Formula & Space group & System & experimental value & Method & Remark & Highest Γ-point phonon frequency [1/cm] \\
\hline
LaIn2N3 & P-3m1 & - & - & DFT (PBEsol) & without LO-TO splitting & 522 \\
Mg3CdO4 & Pm-3m & (110) biaxial strain, ε∥ = +2%, ε⊥ = 0 & - & DFT (PBEsol) & without LO-TO splitting & 540 \\
zinc-blende CdSe & F-43m & - & zone-centre TO phonon = 169 cm⁻¹ (zincblende, 300 K) & DFT (PBE) & without LO-TO splitting & 155 \\
Ge7Si & P3m1 & (0001) in-plane biaxial strain of +3% & - & GFN1-xTB (tight binding) & without LO-TO splitting & 299 \\
ferroelectric lithium metaniobate & - & +1.6% strain applied along the [11-20] axis & unstrained LiNbO3 (R-3): highest zone-centre phonon = 738 cm⁻¹ (powder, Raman scattering) & DFT (PBE) & without LO-TO splitting & 856 \\
rocksalt hafnium(IV) carbide & - & (001) in-plane biaxial strain of +2% & - & DFT (PBEsol) & without LO-TO splitting & 478 \\
HgMg2S2Se & P3m1 & - & - & PET-OMat-S (machine-learned potential) & without LO-TO splitting & 352 \\
WMo & Cmmm & - & - & r2SCAN meta-GGA & without LO-TO splitting & 251 \\
Al4P3Sb & R3m & - & - & GFN1-xTB (tight binding) & without LO-TO splitting & 457 \\
zincblende zinc telluride & - & (001) biaxial strain, ε∥ = +3%, ε⊥ = 0 & unstrained ZnTe (zinc blende, F-43m): highest zone-centre phonon = 177 cm⁻¹ (single crystal, 300 K, off-resonance Raman) & DFT (PBEsol) & without LO-TO splitting & 168 \\
AlCu & P-6m2 & +0.8% biaxial strain in the (0001) plane & - & PBEsol+D3(BJ)-ATM & without LO-TO splitting & 332 \\
Li2BiAsO6 & R3 & - & - & MACE-MPA-0 (machine-learned potential) & without LO-TO splitting & 594 \\
InGaSeTe & Ima2 & - & - & PET-OMat-S (machine-learned potential) & without LO-TO splitting & 204 \\
CoAgZn2 & P4/mmm & (001) biaxial strain, ε∥ = +1%, ε⊥ = 0 & - & PW91 & without LO-TO splitting & 229 \\
HgZnSeTe & R3m & - & - & MACE-MPA-0 (machine-learned potential) & without LO-TO splitting & 183 \\
LaNi3B4O12 & R32 & - & - & SevenNet-0 (machine-learned potential) & without LO-TO splitting & 1137 \\
InAlPSb & Pmm2 & - & - & revPBE+D3(BJ) & without LO-TO splitting & 387 \\
Sn2ZrPbO6 & P4/mmm & - & - & SevenNet-l3i5 (machine-learned potential) & without LO-TO splitting & 743 \\
BAlN2 & R3m & - & - & DFT (PBEsol) & without LO-TO splitting & 1022 \\
Ti3V3GeSi2 & P-62m & - & - & PET-OMat-S (machine-learned potential) & without LO-TO splitting & 384 \\
LiI & Fm-3m & - & LiI (Fm-3m): highest zone-centre phonon = 144 cm⁻¹ (film, far-infrared transmission) & DFT (PBEsol) & without LO-TO splitting & 161 \\
InGaN2 & P3m1 & -1.5% strain applied along the [1-100] axis & - & MACE-MPA-0 (machine-learned potential) & without LO-TO splitting & 638 \\
InAlN2 & P3m1 & +2% biaxial strain in the (11-20) plane & - & DFT (PBEsol) & without LO-TO splitting & 673 \\
rocksalt indium mononitride & Fm-3m & - & InN (F-43m): highest zone-centre phonon = 457 cm⁻¹ (film, Raman scattering) & MS2 & doubtful; without LO-TO splitting & 291 \\
zirconium disulphide & - & freestanding sheet & - & DFT-LDA & without LO-TO splitting & 350 \\
Sc4AlGaN6 & C2/m & - & - & r2SCAN meta-GGA & without LO-TO splitting & 679 \\
K4PBr & R-3m & - & - & r2SCAN meta-GGA & without LO-TO splitting & 222 \\
HgZn5SeTe5 & P3m1 & - & - & PET-MAD-S 1.6 (machine-learned potential) & without LO-TO splitting & 216 \\
MoNbCo6 & P4/mmm & - & - & PET-OMat-S (machine-learned potential) & without LO-TO splitting & 246 \\
In2TeSe & R3m & - & - & PET-OMAD-S+D3(BJ) (machine-learned potential) & without LO-TO splitting & 214 \\
Sc2PbTiO6 & P4/mmm & - & - & SevenNet-0 (machine-learned potential) & without LO-TO splitting & 825 \\
aluminium antimonate & P3_221 & - & - & DFT (PBEsol) & without LO-TO splitting & 923 \\